Calculated properties

According to hybrid DFT (HSE06), tetragonal calcium zirconium titanium oxide Ca₂ZrTiO₆ (space group P4mm) has a calculated E_g (direct) of 4.703 eV. According to HSEsol, orthorhombic hafnium germanate (space group Cmmm) has a calculated E_g (direct) of 3.278 eV. According to PBE+D3, a 2D sheet of BiSb₃Se₆ has a calculated E_g (direct) of 1.246 eV. At the HSE06@PBE level, monoclinic GeO₁₂Si₄Sn (space group C2) shows a calculated E_g (direct) of 5.704 eV. At the DFT (PBE) level, rhombohedral lithium tantalum niobium oxide Li₂TaNbO₆ (space group R-3) (-1.2% uniaxial strain along [0001]) shows a calculated E_g (direct) of 3.009 eV. At the DFT (PBE) level, orthorhombic tantalum niobium oxide TaNbO₅ (space group Cmmm) shows a calculated E_g (direct) of 1.321 eV. At the HSE06@PBE level, MgSiAs2O8 (space group Amm2) (on the lattice of MgSiP2O8) shows a calculated E_g (direct) of 4.772 eV. According to DFT (PBE), orthorhombic O₈Si₃Sn (space group Fmm2) has a calculated E_g (direct) of 3.375 eV. According to hybrid DFT (HSE06), rhombohedral Cd₂SeTe (space group R3m) has a calculated E_g (direct) of 0.941 eV. At the mBJ level, Ti2Pt2SiGe (space group P-4m2) (+1.6% biaxial strain in the (001) plane) shows a calculated E_g (direct) of 1.038 eV. According to HSE06@PBE, a 2D sheet of diantimony tritelluride (-2% biaxial strain in its plane) has a calculated E_g (direct) of 1.298 eV. According to GW (G0W0 from PBE), rutile hafnium(IV) oxide (space group P4₂/mnm) (+3.6% biaxial strain in the (001) plane) has a calculated E_g (direct) of 5.346 eV. In the lab, unstrained HfO2 (monoclinic, P21/c) shows a smallest direct gap of 5.61 eV (powder, 300 K, diffuse reflectance). According to DFT (r2SCAN), a sheet of WS2 (+2% biaxial strain in its plane) has a calculated E_g (direct) of 1.668 eV. At the HSE06@PBE level, monoclinic cadmium zinc oxide CdZn₃O₄ (space group Cm) shows a calculated E_g (direct) of 1.863 eV. In experiments on CdZn3O4 (alloy, P63mc), the band gap is 2.46 eV (film, near-band-edge luminescence). According to HSE06@PBE, monoclinic magnesium zinc chloride MgZnCl₄ (space group C2/m) (+1.6% biaxial strain in the (100) plane, other dimensions held) has a calculated E_g (direct) of 5.716 eV. According to GW (G0W0 from PBE), trigonal HfPtS₂Se₂ (space group P-3m1) has a calculated E_g (direct) of 1.478 eV. At the HSEsol level, a 2D sheet of GaSSeTl shows a calculated E_g (direct) of 1.236 eV. At the DFT (PBEsol) level, tetragonal lanthanum scandium gallium nitride LaScGaN₃ (space group I4mm) (remark: doubtful: the gap is so narrow that the bands may be crossed or inverted) shows a calculated E_g (direct) of 0.275 eV. According to GFN1-xTB (tight binding), a sheet of W2MoS4Se2 (+4% biaxial strain in its plane) has a calculated E_g (direct) of 1.340 eV. At the HSE06@PBE level, β-quartz silicon(IV) oxide shows a calculated E_g (direct) of 7.462 eV. As measured, SiO2 (P42/mnm) has an optical gap of 8.75 eV (single crystal, 290 K, optical absorption threshold). According to DFT (PBE), wurtzite gallium monophosphide (space group P6₃mc) (+0.5% uniaxial strain along [1-100]) has a calculated E_g (direct) of 1.413 eV. Experimentally, GaP (wurtzite, P63mc) has a band gap of 2.13 eV (nanostructure, 4 K). According to HSE03, orthorhombic Cd₅S₃SeTe (space group Imm2) has a calculated E_g (direct) of 1.194 eV. According to TPSS, rhombohedral Ge₅Se₂Te₃ (space group R-3m) (at 2 GPa) has a calculated E_g (direct) of 0.317 eV. According to LAK, monoclinic Pb₂SSeSn₂Te₂ (space group Pm) (+1% biaxial strain in the (001) plane) has a calculated E_g (direct) of 0.661 eV. According to hybrid DFT (HSE06), Sc2ZrN2S2 (space group P-6m2) has a calculated E_g (direct) of 1.904 eV. According to HSE06@PBE, InGa2AlO6 (space group Cm) has a calculated E_g (direct) of 3.319 eV. At the PBE0@PBE level, tetragonal potassium hexabromostannate(IV) shows a calculated E_g (direct) of 3.327 eV. According to HSE06@PBE, cinnabar-type mercury(II) selenide (+3% biaxial strain in the (10-10) plane) has a calculated E_g (direct) of 1.192 eV. Measurements on unstrained HgSe (F-43m) find a band gap of 0.0 eV (zero-gap material). At the DFT (PBEsol) level, rhombohedral C₂SiZr (space group R3m) (+3% biaxial strain in the (0001) plane) shows a calculated E_g (direct) of 1.112 eV. At the DFT (PBE) level, ZrO2 (space group P42/nmc) (+1% uniaxial strain along [001]) shows a calculated E_g (direct) of 4.185 eV. When ZrO2 (tetragonal, P42/nmc) is measured, the smallest direct gap is 5.87 eV (film, nanostructure, 5 nm layers in Al2O3 nanolaminate, Al2O3 absorption subtracted, optical transmission and reflection). At the WC level, Dion–Jacobson layered perovskite CsLaNb₂O₇ shows a calculated E_g (direct) of 1.845 eV. According to HSE06@PBE, a 2D sheet of BiSb₃Se₃Te₃ (+3% uniaxial strain in its plane, at right angles to a shortest lattice vector) has a calculated E_g (direct) of 1.376 eV.